Computed values

With GGA-PBE, we obtain for cubic PbGe (F4̄3m, #216) (remark: without LO-TO splitting) a top optical phonon of 167 cm-1.
Calculations on rhombohedral ScBiO₃ (R3c, #161) with MACE-MPA-0+D3(BJ) (machine-learned potential) (remark: without LO-TO splitting) yield a top optical phonon of 639 cm-1.
With GGA-PBEsol, we obtain for Pb2SeTe (R-3m) (-1% biaxial strain in the (0001) plane) (remark: without LO-TO splitting) a top optical phonon of 125 cm-1.
With PET-OMAD-S (machine-learned potential), we obtain for zinc-blende gallium antimonide (-1.5% strain applied along the [111] axis) (remark: without LO-TO splitting) a top optical phonon of 219 cm-1. Measurements on GaSb (F-43m) find a highest zone-centre phonon of 226 cm⁻¹ (by Raman scattering, on a bulk sample).
Calculations on rhombohedral silver hydrogen fluoride (AgHF₂) (R3̄m, #166) with GGA-PBEsol (remark: doubtful; without LO-TO splitting) yield a top optical phonon of 1578 cm-1.
With MACE-MPA-0 (machine-learned potential), we obtain for rhombohedral CaAl₂HfO₆ (R32, #155) (remark: without LO-TO splitting) a top optical phonon of 777 cm-1.
Calculations on ScTaP2 (P-3m1) with PET-MAD-S 1.6 (machine-learned potential) (remark: without LO-TO splitting) yield a top optical phonon of 435 cm-1.
With GGA-PBEsol, we obtain for hexagonal RhCo (P6̄m2, #187) (under biaxial strain of +1% in the (0001) plane) (remark: without LO-TO splitting) a top optical phonon of 279 cm-1.
Calculations on Mg3PbS4 (Pm-3m) (on the lattice of Mg3CdS4) with PET-OMat-S (machine-learned potential) (remark: without LO-TO splitting) yield a top optical phonon of 301 cm-1.
With GGA-PBE, we obtain for orthorhombic NaGe₂N₃ (Cmc2₁, #36) (under uniaxial strain of -2.25% in the [010] direction, other dimensions fixed) (remark: without LO-TO splitting) a top optical phonon of 883 cm-1.
Calculations on CrCoO3 (R3c) with PET-OMat-S (machine-learned potential) (remark: not the ground state; without LO-TO splitting) yield a top optical phonon of 626 cm-1.
Calculations on rock-salt zinc(II) oxide (Fm3̄m, #225) (under biaxial strain of -0.5% in the (001) plane) with DFT-LDA (remark: without LO-TO splitting) yield a top optical phonon of 263 cm-1. Experimentally, ZnO (P63mc) has a highest zone-centre phonon of 552 cm⁻¹ (the silent B1 mode, at 10 K, by inelastic neutron scattering, on a single crystal).
Calculations on hexagonal tantalum ditelluride (TaTe₂) (P6₃/mmc, #194) with PBE+D3(BJ) (remark: without LO-TO splitting) yield a top optical phonon of 218 cm-1.
Calculations on tetragonal KMgSb (P4/nmm, #129) (cell parameters taken from KMgBi) with PET-OMat-S (machine-learned potential) (remark: without LO-TO splitting) yield a top optical phonon of 245 cm-1.
Calculations on Heusler Ni₂ZnGe with PET-OMat-S (machine-learned potential) (remark: without LO-TO splitting) yield a top optical phonon of 208 cm-1.
Calculations on trigonal ditantalum nitride (Ta₂N) (P3̄m1, #164) with PET-OMat-S (machine-learned potential) (remark: without LO-TO splitting) yield a top optical phonon of 547 cm-1.
With GGA-PBE, we obtain for tetragonal lead titanium oxide (P4mm, #99) (under biaxial strain of -1.6% in the (001) plane) (remark: doubtful: it relaxed to a cell whose proportions differ from the given one's by over 8%; without LO-TO splitting) a top optical phonon of 759 cm-1. When unstrained PbTiO3 (tetragonal, P4mm) is measured, the highest zone-centre phonon is 794 cm⁻¹ (single crystal, A1(LO3) mode, Raman).
With GGA-PBEsol, we obtain for trigonal ZrVN₂ (P3̄m1, #164) (remark: without LO-TO splitting) a top optical phonon of 575 cm-1.
Calculations on a sheet of copper(II) telluride (CuTe) (both in-plane lattice constants changed by +1.5%) with PBE+D3 (remark: without LO-TO splitting) yield a top optical phonon of 196 cm-1.
Calculations on cubic PtFeNi₆ (Fm3̄m, #225) with PET-OMat-S (machine-learned potential) (remark: without LO-TO splitting) yield a top optical phonon of 286 cm-1.
With PBE+D3(BJ), we obtain for trigonal ordered Ga₀.₆₂₅Al₀.₃₇₅Se (P3m1, #156) (under biaxial strain of +2% in the (0001) plane) (remark: without LO-TO splitting) a top optical phonon of 402 cm-1.
With rev-vdW-DF2, we obtain for GaSBr (Pmmn) (remark: without LO-TO splitting) a top optical phonon of 324 cm-1.
With GGA-PBE, we obtain for tetragonal tungstic oxide (P4/nmm, #129) (under biaxial strain of -2% in the (001) plane) (remark: without LO-TO splitting) a top optical phonon of 1087 cm-1.
With SevenNet-l3i5 (machine-learned potential), we obtain for cubic MgCdAl₄O₈ (F4̄3m, #216) (remark: without LO-TO splitting) a top optical phonon of 810 cm-1.